Simulation summary

Task: estimate the optB88-vdW result for HfPtSe3Te (space group P3m1) (remark: doubtful: the gap is so narrow that the bands may be crossed or inverted).
Answer: theoretical minimum vertical band gap 0.772 eV

Q: What does r²SCAN give for CuHg2AlTe4 (space group Cm)?
A: The lowest optical phonon frequency at Γ (imaginary shown as negative) is 19.05 cm^-1.

Task: estimate the mTASK result for TiSHBr (space group R3m).
Answer: theoretical bandgap energy 1.95 eV

Task: estimate the r2SCAN+rVV10 result for ordered Cd0.5Mg0.5Te (space group Pmm2).
Answer: formation energy per atom -0.77 eV per atom

Q: What does r2SCAN+rVV10 give for SnC2N2O2 (space group P-1)?
A: The density ρ is 3.196 g/cc, the average nearest-neighbor distance is 1.337 Å, the cell parameter a is 4.143 Å, the lattice parameter b is 5.321 Å, the cell parameter along the c axis is 9.694 Å and the mean radius of the first coordination shell around the oxygen site is 1.200 Å.

Task: estimate the DD-RSH-CAM result for zinc blende beryllium selenide (+3% shear strain between [001] and [110]).
Answer: theoretical minimum vertical band gap 5.604 eV
As measured, unstrained BeSe (zincblende, F-43m) has a smallest direct gap of 5.5 eV (direct gap at zone centre).

Q: What does optPBE-vdW give for TaVPd2 (space group P4mm)?
A: The mean atomic volume is 15.7 Å³ per atom.

Q: What does GGA-PBEsol give for orthorhombic tridymite (silica) (space group C222_1) (remark: without LO-TO splitting)?
A: The highest-frequency Γ mode without LO–TO splitting is 1234 cm^-1.
In the lab, SiO2 (P42/mnm) shows a highest zone-centre phonon of 966.2 cm⁻¹ (Raman).